Calculated properties

Formula & Symmetry & Case & Theory & Result & measured \\
\hline
monoclinic ordered Cd0.5Hg0.5S0.875Se0.125 & Pm, monoclinic & +0.5% biaxial strain in the (001) plane & SevenNet-0 (machine-learned potential) & strain energy 0.263 meV atom⁻¹; mean biaxial stress (tension positive) 0.311 GPa & - \\
tetragonal Ba2Cu3O4Cl2 & I4/mmm, tetragonal & - & PET-OMAD-S (machine-learned potential) & volume per atom 19.1 Å3/atom & volume = 19.10 Å³/atom (diffraction) \\